Computed values

C14 TiCr2
functional: DFT-PBEsol
V/N: 13.0 Å³/atom
observed: volume = 14.05 Å³/atom (diffraction)

CsSrSb (space group P6_3/mmc)
functional: hybrid DFT (HSE06)
V/N: 39.4 Å³/atom

Ga2BNAs2 (space group P3m1)
functional: DFT-PBEsol
V/N: 15.7 Å³/atom

Xe (space group Fm-3m), at 8 GPa
functional: HSE06+D3
V/N: 37.1 Å³/atom

monoclinic Cu2GeS3, -3% biaxial strain in the (100) plane
functional: hybrid DFT (HSE06)
V/N: 17.8 Å³/atom

ordered GaP0.75As0.25 (space group R3m)
functional: DFT-PBEsol
V/N: 20.7 Å³/atom

GaB2N2As (space group Fmm2)
functional: rev-vdW-DF2
V/N: 12.4 Å³/atom

Ni4Cu3 (space group I4/mmm), +1.5% biaxial strain in the (001) plane
functional: MACE-MPA-0 (machine-learned potential)
V/N: 11.5 Å³/atom